Calculated properties

Mo5P3 (Pnma, no. 62) | r2SCAN+rVV10 | ρ 8.37 g cm⁻³ | energy relative to competing phases 124 meV atom⁻¹ | cohesive energy (E_coh) 5.51 eV atom⁻¹ | total DOS at the Fermi energy 0.82 per eV per atom
Co15Ni2Pd (P-62m), double counting: fixed, bands: r2scan, kelvin: 600 | r2SCAN+DMFT at 600 K with a fixed double counting | spectral weight on magnetic ions normalised to the total at the poorer edge of the DMFT energy gap, assigned 0 if there is no gap or a broad band sets it 0.00 %
ordered Sc1.5In1.5NOF10 (P1, no. 1) | a fit to the RPA's screening (on r2SCAN's bands) | range-separation parameter of the model dielectric function 1.34 Å⁻¹
Os2TaIn (Fm-3m) | r2SCAN | ρ 17.37 g cm⁻³ | energy relative to competing phases 70 meV atom⁻¹ | cohesive energy (E_coh) 6.80 eV atom⁻¹
Al6Ge (P-4m2, no. 115) | r2SCAN | magnetic moment 0.00 μB per atom
Cr2SnO5 (P21/c) | r2SCAN+U+rVV10 | mean atomic volume 10.5 Å^3/atom
MnNiRhAl2 (I4mm, no. 107) | r2SCAN | ρ 6.91 g cm⁻³ | energy relative to competing phases 70 meV atom⁻¹ | cohesive energy (E_coh) 4.77 eV atom⁻¹ | total DOS at the Fermi energy 0.46 per eV per atom
Sc2Ir2B (Pnma) | r2SCAN | heat of formation -0.84 eV atom⁻¹
BaGeIrO6 (P312, no. 149) | r2SCAN | net moment per magnetic atom from an unconstrained noncollinear calculation 0.00 μ_B
Ba2Nd2Cu2Ti2O11 (P4/mmm) | r2SCAN | mean atomic volume 12.7 Å^3/atom [experimental value: volume = 12.70 Å³/atom (diffraction)]
anti-bixbyite Be3N2 | HSE06 | calculated energy band gap 4.57 eV [experimental value: Be3N2 (Ia-3): band gap = 3.8 eV (film, ellipsometry)]
SrNi2O4 (P-1, no. 2), start: r²SCAN | DFT (r2SCAN) | energy gap E_g of the r²SCAN calculation used as input to G₀W₀ 0.55 eV
Ga2GeO5 (P-1, no. 2), spin-unpolarized | r2SCAN | mean atomic volume 10.7 Å^3/atom
ordered Hf11In6.5Ga3.5 (I4mm, no. 107) | r2SCAN | mean atomic volume 20.7 Å^3/atom
Zr2TiBe3Si3 (P63/mcm, no. 193) | r2SCAN | bulk modulus B 142 GPa
Co2GeTe5 (P2/m, no. 10) | r2SCAN+rVV10 | mean atomic volume 22.9 Å^3/atom
Zr2SbON3 (P-3m1) | r2SCAN | ρ 4.88 g cm⁻³ | energy relative to competing phases 400 meV atom⁻¹ | cohesive energy (E_coh) 5.77 eV atom⁻¹
RhSe2 (Fd-3m, no. 227) | r2SCAN+rVV10 | ρ 6.95 g cm⁻³ | cohesive energy (E_coh) 4.13 eV atom⁻¹ | total DOS at the Fermi energy 0.551 per eV per atom [experimental value: RhSe2 (pyrite, Pa-3): density = 8.03 g/cm³ (powder, experimental density)]
Sr2ON2 (I41/amd, no. 141) | HSE06 | magnetic moment 0.00 μB per atom
Li3YMn2Zr2N6 (Pc, no. 7) | a test of r2SCAN's magnetic order (no splitting calculated) (remark: not an altermagnet) | average altermagnetic spin splitting (HSE06) 0.000 eV
Rb3K11(Se3)(PO4)4 (P1, no. 1) | r2SCAN | heat of formation -2.18 eV atom⁻¹
SiP2O7 (R-3, no. 148) | r2SCAN | heat of formation -2.50 eV atom⁻¹
VMn7C (P4/mmm) | r2SCAN | magnetic moment 0.34 μB per atom
ZrMoGa3 (Pmma, no. 51) | r2SCAN | magnetic moment 0.00 μB per atom
CuAl2-type Mn2B, (111) surface plane | r2SCAN | vacuum work function 4.39 eV
CaPtOF2 (Pmm2, no. 25) | r2SCAN (remark: the magnetic order is undecided) | magnetic moment 0.00 μB per atom
BiScO4 (P2/c, no. 13) | r2SCAN | magnetic moment 0.00 μB per atom
AgFeO(SeO3) (P21, no. 4) | r2SCAN+U+rVV10 | mean atomic volume 14.1 Å^3/atom
Sc3Co3Ge2As (P-62m, no. 189) | PBEsol | magnetic moment 0.00 μB per atom
Sr5PtC2S2 (Cmcm, no. 63) | r2SCAN | ρ 4.37 g cm⁻³ | energy relative to competing phases 70 meV atom⁻¹ | cohesive energy (E_coh) 4.76 eV atom⁻¹ | total DOS at the Fermi energy 0.24 per eV per atom
Lu4Cu2O7 (P21/m, no. 11) | r2SCAN | magnetic moment 0.00 μB per atom
Cs4MgTl4Sn8 (Immm, no. 71) | r2SCAN | heat of formation -0.20 eV atom⁻¹